Formula, Space group, Case, Functional, Volume per atom [Å³ per atom], lab value
cubic CaF2 (calcium difluoride), No. 225, uniaxial strain ε = +1% along [111], DFT (r2SCAN), 13.5, unstrained CaF2 (Fm-3m): volume = 13.58 Å³/atom (diffraction)